WC predicts that SrAg2GeS4 (space group Pmn21) has a hole conductivity effective mass (directional harmonic mean) of 0.930 m₀.

DFT-LDA predicts that C₁₀H₆O₆ (space group C2/c) (P = 6 GPa) has a hole conductivity effective mass (directional harmonic mean) of 1.524 m₀.

r²SCAN+D4 predicts that SbCl₅ (space group P2₁/c) (P = 2 GPa) has a hole conductivity effective mass (directional harmonic mean) of 2.040 m₀.

DFT-LDA predicts that Hf₃TiS₈ (space group R3̄m) has a hole conductivity effective mass (directional harmonic mean) of 0.298 m₀.

DFT-LDA gives CCl₃F₃Si (space group C2/m) (P = 3 GPa) a hole conductivity effective mass (directional harmonic mean) of 2.023 m₀.

DFT (PBEsol) gives Mg₂Ta₂O₇ (space group C2/m) a hole conductivity effective mass (directional harmonic mean) of 1.586 m₀.

DFT (PBEsol) predicts that ZrTiO₄ (space group P2/c) (under biaxial strain of -2% in the (010) plane) has a hole conductivity effective mass (directional harmonic mean) of 1.619 m₀, an energy relative to the unstrained structure of 11.40 meV per atom and an avg. in-plane stress (+ = tension) of -8.903 GPa.

HLE17 gives C₃H₉ClSn (space group P2₁/m) (remark: doubtful) a hole conductivity effective mass (directional harmonic mean) of 4.169 m₀.

r2SCAN meta-GGA gives Tl₂MgBr₂Cl₂ (space group I4/mmm) a hole conductivity effective mass (directional harmonic mean) of 0.841 m₀.

mBJ gives Ruddlesden-Popper Sr2TiO4 (space group I4/mmm) a hole conductivity effective mass (directional harmonic mean) of 1.780 m₀.

vdW-DF3-opt1 gives Y₄Hf₃Zr₃O₁₈ (space group Cm) a hole conductivity effective mass (directional harmonic mean) of 1.286 m₀.

r²SCAN+rVV10 gives SnGeSe₂ (space group Pm) (uniaxial [010] strain of -0.75%) a hole conductivity effective mass (directional harmonic mean) of 0.339 m₀, an energy relative to the unstrained structure of 0.224 meV per atom and a uniaxial stress (tension positive) of -0.380 GPa.

r2SCAN meta-GGA predicts that CS₁₄ (space group R3̄m) (+3% biaxial (0001) strain at constant perpendicular cell length) (remark: doubtful) has a hole conductivity effective mass (directional harmonic mean) of 3.290 m₀.

DFT (PBEsol) predicts that scotlandite (PbSO₃) (shear strain of +2.4% between the [010] and [100] directions) has a hole conductivity effective mass (directional harmonic mean) of 2.644 m₀, an energy relative to the unstrained structure of 0.644 meV per atom and a σ_shear of 0.588 GPa.

GLLB-SC gives chalcopyrite CuGaS₂ (uniaxial [110] strain of -3%) a hole conductivity effective mass (directional harmonic mean) of 0.476 m₀. In experiments on unstrained CuGaS2 (I-42d), the hole mass is 0.69 m_e (single crystal, Hall-effect analysis).

HSE06+D3(BJ) predicts that C₄H₄I₂HgN₂ (space group C2/c) (remark: doubtful) has a hole conductivity effective mass (directional harmonic mean) of 0.815 m₀.